Hf2Nb2CN3 (Cmmm) by HSE06 -> calculated bandgap 0.00 eV
Ta2Mo3 (I4/mmm) by HSE06 -> calculated bandgap 0.00 eV
InGa4P2As3 (R3m), at 4 GPa by DD-r2SCANH -> calculated bandgap 1.78 eV
RuCu8 (I4/mmm) by r2SCAN+SOC -> calculated bandgap 0.00 eV
HfSi2 (P6222) by HSE06 -> calculated bandgap 0.00 eV [experimental value: HfSi2 (Cmcm): band gap = 0 eV (metallic, no gap)]
GeSi4 (I-4m2) by DD-PBE0 -> calculated bandgap 0.91 eV [experimental value: Si0.8Ge0.2 (alloy, amorphous): optical gap = 1.62 eV (film, hydrogenated (a-Si1-xGex:H), glow discharge)]
CdZn4Se2Te3 (R3m), on the lattice of CdZn4S2Te3 by HSE06 -> calculated bandgap 1.65 eV
KLiBe2As2 (P-3m1) by HSE12s -> calculated bandgap 1.96 eV
K6O2S (P-31m), at 1.5 GPa by PBEsol0 -> calculated bandgap 2.86 eV
LaGaOSe2 (Pca21) by LDA -> calculated bandgap 1.60 eV
BaSeBr (Immm), -4.5% uniaxial strain along [010] by PBEsol -> calculated bandgap 1.19 eV
Hf4InPtN2 (P-6m2) by HSE06 -> calculated bandgap 0.00 eV
HfTiMnNi (P4mm), on the lattice of HfTiMnRh by r2SCAN -> calculated bandgap 0.00 eV
HfRuNiZn (Pmmm) by PBEsol -> calculated bandgap 0.00 eV
MnCoPtNi (Pmmm), +1.5% biaxial strain in the (001) plane, other dimensions held by r2SCAN+rVV10 -> calculated bandgap 0.00 eV
Bi2OS2 (P4/nmm) by vdW-DF-C09 -> calculated bandgap 0.87 eV [experimental value: band gap = 0.99 eV (tetragonal layered, CeOBiS2 type, powder, diffuse reflectance)]
Rb2PbZnF6 (Fm-3m) by HSE06 -> calculated bandgap 5.48 eV
Rb2ZrClI3Br2 (Cm), +2% uniaxial strain along [001] by LDA -> calculated bandgap 1.69 eV
Y2Hf2GeSi (P4mm) by AM05 -> calculated bandgap 0.00 eV
ScCoIr2B2 (Cccm), +2% biaxial strain in the (010) plane, other dimensions held by r2SCAN -> calculated bandgap 0.00 eV
rock-salt PbTe (Fm-3m), +1.2% uniaxial strain along [111] by DD-RSH-CAM -> calculated bandgap 0.94 eV [experimental value: unstrained PbTe (cubic, Fm-3m): band gap = 0.31 eV (298 K)]
InGa4As2Sb3 (Imm2) by HSE06 -> calculated bandgap 0.43 eV
PtCoO2 (R-3m) by HSE06 -> calculated bandgap 0.00 eV [experimental value: band gap = 0 eV (delafossite 3R, metallic, no gap)]
Ba3As2Sb (P-62m) by B1WC -> calculated bandgap 0.88 eV
ZrSi5C6 (R3), on the lattice of TiSi5C6 by HSE06 -> calculated bandgap 1.88 eV
SnPbSi (P3m1) by v2-sregTM -> calculated bandgap 0.00 eV
MoSiGe (P3212), +1.5% biaxial strain in the (0001) plane, other dimensions held by HISS -> calculated bandgap 0.64 eV
Y2PtP (Amm2) by LDA (VWN) -> calculated bandgap 0.00 eV
Hf2TiSe6 (R-3) by r2SCAN+D3(BJ) -> calculated bandgap 0.31 eV
Rb2TeCl6 (I4/m) by DD-RSH-CAM+SOC -> calculated bandgap 4.41 eV [experimental value: Rb2TeCl6 (Fm-3m): optical gap = 2.38 eV (300 K, diffuse reflectance)]
CsPbBr3 (I4/mcm) by DD-r2SCANH -> calculated bandgap 3.29 eV
Sc4BiSb3Se4 (I4mm) by HSE06 -> calculated bandgap 0.00 eV